DFT results

With r2SCAN+U, we obtain for orthorhombic copper selenite (space group Pbca) a largest atomic moment of 0.72 μB, a magnetisation of 0.00 T and a lead of parallel spins over the best other order of -16 meV per magnetic atom. As measured, CuSeO3 (Pnma) has a saturation moment per atom of 0.16 μB (powder, SQUID magnetometry in 1 T). As measured, CuSeO3 (monoclinic, P21/c) has an ordered moment of 0.46 μB (for Cu, 1.5 K, neutron diffraction).
Calculations on Ni6CrO8 (space group Cmmm) with r2SCAN+U+rVV10 yield a largest atomic moment of 2.45 μB, a magnetisation of 0.33 T and a lead of parallel spins over the best other order of -85 meV per magnetic atom.
With r2SCAN+U, we obtain for epsilon-titanium monoxide a largest atomic moment of 0.56 μB, a magnetisation of 0.00 T, a size of the spin polarisation at Fermi level of 0.00 % and a lead of parallel spins over the best other order of -23 meV per magnetic atom.
With r²SCAN, we obtain for Cr2MoCN2 (space group P63/mmc) a largest atomic moment of 2.30 μB, a magnetisation of 0.00 T and a lead of parallel spins over the best other order of -198 meV per magnetic atom.
Calculations on trigonal Ni₁₁O₁₂ (space group P3₁12) with r2SCAN+U yield a largest atomic moment of 1.67 μB, a magnetisation of 0.22 T and a lead of parallel spins over the best other order of -45 meV per magnetic atom.
Calculations on rhombohedral FeMn₃Y₂ (space group R3̄m) with r²SCAN yield a largest atomic moment of 3.83 μB, a magnetisation of 0.00 T, a size of the spin polarisation at Fermi level of 0.00 % and a lead of parallel spins over the best other order of -125 meV per magnetic atom.
Calculations on tetragonal Al₃Ge₂MnOs₂ (space group P4/mmm) with r²SCAN yield a largest atomic moment of 2.69 μB, a magnetisation of 0.00 T, a size of the spin polarisation at Fermi level of 0.00 % and a lead of parallel spins over the best other order of -66 meV per magnetic atom.
With r²SCAN, we obtain for magnesiochromite (magnesium chromite) a largest atomic moment of 2.41 μB, a magnetisation of 0.00 T and a lead of parallel spins over the best other order of -38 meV per magnetic atom. When it is measured, the ordered moment is 2.63 μB (for Cr, 4.2 K).
Calculations on monoclinic iron(II) oxide (space group C2/m) with r²SCAN yield a largest atomic moment of 3.30 μB and a magnetisation of 0.00 T. When FeO (Fm-3m) is measured, the ordered moment is 4.03 μB (for Fe, for the composition Fe₀.₉₉O, at 8 K, by neutron diffraction, on a powder).
Calculations on triclinic BCu₂F₇ (space group P1̄) with r2SCAN+U+rVV10 yield a largest atomic moment of 0.79 μB, a magnetisation of 0.00 T and a lead of parallel spins over the best other order of -17 meV per magnetic atom.
Calculations on TaMn2 (space group P63/mmc) with r2SCAN+rVV10 yield a largest atomic moment of 2.66 μB, a magnetisation of 0.00 T, a size of the spin polarisation at Fermi level of 0.00 % and a lead of parallel spins over the best other order of -76.6 meV per magnetic atom.
Calculations on trigonal Mo₂O₆W (space group P3̄1m) with HSE06 yield a largest atomic moment of 1.21 μB and a magnetisation of 0.00 T.
Calculations on Sr3Ir2O8 (space group P-62c) with r²SCAN yield a largest atomic moment of 0.78 μB, a magnetisation of 0.00 T and a lead of parallel spins over the best other order of -38 meV per magnetic atom.
Calculations on orthorhombic Cu₃O₆Pd₂Pt (space group Pmna) with r²SCAN yield a largest atomic moment of 0.58 μB, a magnetisation of 0.00 T and a lead of parallel spins over the best other order of -44 meV per magnetic atom.
Calculations on rhombohedral As₂BaMn₂O₈ (space group R3̄) with r2SCAN+U yield a largest atomic moment of 4.22 μB, a magnetisation of 0.00 T and a lead of parallel spins over the best other order of -52.3 meV per magnetic atom.
With r²SCAN, we obtain for monoclinic Bi₂NbO₇Ti (space group C2) (remark: the magnetic order is undecided) a largest atomic moment of 0.38 μB, a magnetisation of 0.08 T, a size of the spin polarisation at Fermi level of 100 % and a lead of parallel spins over the best other order of 3 meV per magnetic atom.
With r²SCAN, we obtain for orthorhombic Fe₂KTe₂ (space group Cmmm) (remark: the magnetic order is undecided) a largest atomic moment of 3.09 μB and a magnetisation of 0.00 T.
Calculations on Ti3Re2FeO (space group Fd-3m) with r²SCAN (remark: the magnetic order is undecided) yield a largest atomic moment of 2.53 μB, a magnetisation of 0.00 T, a size of the spin polarisation at Fermi level of 0.00 % and a lead of parallel spins over the best other order of -43 meV per magnetic atom.
Calculations on trigonal Au₃NbTe₄ (space group P3̄m1) with r2SCAN+rVV10 yield a largest atomic moment of 1.28 μB, a magnetisation of 0.00 T, a size of the spin polarisation at Fermi level of 0.00 % and a lead of parallel spins over the best other order of -11 meV per magnetic atom.
With r2SCAN+U, we obtain for tetragonal CuO₅Zn₄ (space group I4̄) (remark: the magnetic order is undecided) a largest atomic moment of 0.69 μB, a magnetisation of 0.10 T and a lead of parallel spins over the best other order of 0.3 meV per magnetic atom.
With r²SCAN, we obtain for HfTi3RhIr3GeSb3 (space group R3m) (remark: the magnetic order is undecided) a largest atomic moment of 0.33 μB, a magnetisation of 0.00 T, a size of the spin polarisation at Fermi level of 0.00 % and a lead of parallel spins over the best other order of -1 meV per magnetic atom.
With r2SCAN+rVV10, we obtain for Li3Ti3VPt4In4 (space group R3m) a largest atomic moment of 1.62 μB, a magnetisation of 0.00 T and a lead of parallel spins over the best other order of -36 meV per magnetic atom.
With r2SCAN+U, we obtain for V2SiO5 (space group Fddd) a largest atomic moment of 1.48 μB, a magnetisation of 0.00 T and a lead of parallel spins over the best other order of -101 meV per magnetic atom.
With r2SCAN+U, we obtain for triclinic Ag₂Ni₃O₉Te₂ (space group P1) a largest atomic moment of 1.71 μB, a magnetisation of 0.00 T and a lead of parallel spins over the best other order of -5.2 meV per magnetic atom.
With r²SCAN, we obtain for monoclinic As₂Fe₂Mg (space group P2/c) a largest atomic moment of 3.05 μB, a magnetisation of 0.00 T, a size of the spin polarisation at Fermi level of 0.00 % and a lead of parallel spins over the best other order of -82 meV per magnetic atom.
Calculations on hexagonal Hf₂SiV₃ (space group P6₃/mmc) with r²SCAN yield a largest atomic moment of 1.26 μB, a magnetisation of 0.13 T, a size of the spin polarisation at Fermi level of 19 % and a lead of parallel spins over the best other order of -31 meV per magnetic atom.
Calculations on cubic CoCuNi₆ (space group Fm3̄m) with r²SCAN yield a largest atomic moment of 2.08 μB, a magnetisation of 0.80 T, a size of the spin polarisation at Fermi level of 69 % and a lead of parallel spins over the best other order of 64 meV per magnetic atom.
With r²SCAN, we obtain for monoclinic S₃TiZr (space group C2/m) a largest atomic moment of 0.60 μB, a magnetisation of 0.00 T, a size of the spin polarisation at Fermi level of 0.00 % and a lead of parallel spins over the best other order of -6.9 meV per magnetic atom.
With r²SCAN, we obtain for Ba3Ru2O10 (space group P3) (remark: the magnetic order is undecided) a largest atomic moment of 0.43 μB, a magnetisation of 0.08 T and a lead of parallel spins over the best other order of 0.0 meV per magnetic atom.
With r²SCAN, we obtain for HoCoSi (space group Pnma) (remark: 4f moments left out) a largest atomic moment of 0.99 μB, a magnetisation of 0.00 T, a size of the spin polarisation at Fermi level of 0.00 % and a lead of parallel spins over the best other order of -29 meV per magnetic atom.
With r2SCAN+rVV10, we obtain for cubic SnTi₃ (space group Pm3̄m) a largest atomic moment of 1.05 μB, a magnetisation of 0.63 T, a size of the spin polarisation at Fermi level of 53 % and a lead of parallel spins over the best other order of 12 meV per magnetic atom.
With r²SCAN, we obtain for tetragonal AlFe₂MgN₄ (space group I4̄) a largest atomic moment of 3.23 μB, a magnetisation of 0.13 T and a size of the spin polarisation at Fermi level of 89 %.